Calculated properties

According to r2SCAN meta-GGA, K1 Li1 O1 (space group Cmce) (+0.75% shear deformation between [100] and [010]) (remark: without LO-TO splitting) has a highest-frequency Γ mode without LO–TO splitting of 677 cm^-1.
At the DFT (PBEsol) level, P3 Se2 Te1 Y6 (space group C2/m) (in the Sc6P3TeSe2 lattice) (remark: without LO-TO splitting) shows a highest-frequency Γ mode without LO–TO splitting of 410 cm^-1.
According to r2SCAN+D4, Na2Cd2F4BrCl (space group I4mm) (remark: without LO-TO splitting) has a highest-frequency Γ mode without LO–TO splitting of 466 cm^-1.
According to optB88-vdW, Cu2 La1 Mg1 (space group Fm-3m) (biaxial ε∥ = +3.6%, (111) plane) (remark: doubtful: the result may have an error that comes from the set-up or the analysis; without LO-TO splitting) has a highest-frequency Γ mode without LO–TO splitting of 260 cm^-1.
According to SevenNet-0 (machine-learned potential), Mg2LaTaO6 (space group R-3) (remark: without LO-TO splitting) has a highest-frequency Γ mode without LO–TO splitting of 734 cm^-1.
According to PET-OMat-S (machine-learned potential), Mn1 Nb1 Ta1 (space group Imma) (in the TaVMn lattice) (remark: without LO-TO splitting) has a highest-frequency Γ mode without LO–TO splitting of 462 cm^-1.
At the HSE06 hybrid DFT level, lutetium orthoarsenate (LuAsO4) (space group P4/nbm) (remark: without LO-TO splitting) shows a highest-frequency Γ mode without LO–TO splitting of 835 cm^-1. Experimentally, LuAsO4 (I41/amd) has a highest zone-centre phonon of 905 cm⁻¹ (polarised Raman).
According to DFT (PBEsol), Ti4WGa3 (space group P4/mmm) (remark: without LO-TO splitting) has a highest-frequency Γ mode without LO–TO splitting of 285 cm^-1.
According to r2SCAN meta-GGA, NiAg5 (space group Cmmm) (remark: without LO-TO splitting) has a highest-frequency Γ mode without LO–TO splitting of 182 cm^-1.
At the PET-OMat-S (machine-learned potential) level, SrScCuTe3 (space group P21/m) (remark: without LO-TO splitting) shows a highest-frequency Γ mode without LO–TO splitting of 223 cm^-1.
At the r2SCAN meta-GGA level, Al2 Ga2 N3 P1 (space group Cmm2) (+1.5% (001) biaxial strain, out-of-plane dimension fixed) (remark: without LO-TO splitting) shows a highest-frequency Γ mode without LO–TO splitting of 590 cm^-1.
According to CHGNet 0.3.0 (machine-learned potential), dicalcium cuprate (Ca2CuO3) (space group Immm) (biaxial ε∥ = -1%, (100) plane) (remark: without LO-TO splitting) has a highest-frequency Γ mode without LO–TO splitting of 622 cm^-1. Measurements on unstrained Ca2CuO3 (Immm) find a highest zone-centre phonon of 670 cm⁻¹ (powder, FTIR transmission).
According to MACE-MPA-0 (machine-learned potential), As1 Li2 S4 Tl1 (space group I-42m) (remark: without LO-TO splitting) has a highest-frequency Γ mode without LO–TO splitting of 353 cm^-1.
At the PET-MAD-S 1.6 (machine-learned potential) level, Ga2 Ni1 Zr6 (space group P-62m) (remark: without LO-TO splitting) shows a highest-frequency Γ mode without LO–TO splitting of 215 cm^-1.
According to PET-OMAD-S (machine-learned potential), ordered Cd0.75Zn0.25Se0.75Te0.25 (space group Cm) (under 4.5 GPa pressure) (remark: without LO-TO splitting) has a highest-frequency Γ mode without LO–TO splitting of 224 cm^-1.
At the r2SCAN meta-GGA level, alpha-elemental tin (space group Fd-3m) (+1% (110) biaxial strain, out-of-plane dimension fixed) (remark: without LO-TO splitting) shows a highest-frequency Γ mode without LO–TO splitting of 184 cm^-1. Measurements on Sn (alpha (diamond cubic), Fd-3m) find a highest zone-centre phonon of 196.7 cm⁻¹ (film, 300 K, Raman mapping).